First-principles data

compound & symmetry & case & theory & atomic volume [Å³ per atom] & observed \\
\hline
monoclinic Fe$_{4}$CoPtNi$_{4}$ & No. 6 & - & MACE-MPA-0 (machine-learned potential) & 11.9 & - \\
chalcopyrite CdGeP$_{2}$ & No. 122 & - & SevenNet-l3i5 (machine-learned potential) & 23.2 & volume 22.15 Å³/atom (diffraction) \\
2H-TaS$_{2}$ & No. 194 & - & PBE+D3(BJ) & 18.4 & volume 19.18 Å³/atom (diffraction) \\
rhombohedral SrAl$_{2}$TiO$_{6}$ & No. 155 & - & rigid-ion Morse (force field) & 10.6 & - \\
rhombohedral MnHfO$_{3}$ & No. 161 & (0001) plane strained biaxially by -0.75% & SevenNet-l3i5 (machine-learned potential) & 12.3 & - \\
tetragonal Zr$_{3}$Si$_{5}$C$_{8}$ & No. 81 & - & PET-OMAD-S (machine-learned potential) & 12.3 & - \\
rhombohedral MgGeN$_{2}$ & No. 160 & (0001) plane strained biaxially by +1.5% & PET-OMat-S (machine-learned potential) & 12.6 & - \\
hexagonal Sb$_{2}$GaP$_{3}$ & No. 187 & - & MACE-MPA-0 (machine-learned potential) & 25.8 & - \\
monoclinic GePb$_{3}$C$_{3}$Sn & No. 6 & (100) plane strained biaxially by -1% & DFT (PBE) & 21.8 & - \\
Ge4Se3S & Pm & - & DFT-LDA & 20.7 & - \\
monoclinic Hf$_{3}$RuN$_{2}$ & No. 9 & - & DFT (PBE) & 14.2 & - \\
orthorhombic RbCaBr$_{2}$I & No. 51 & - & DFT (PBE) & 41.0 & - \\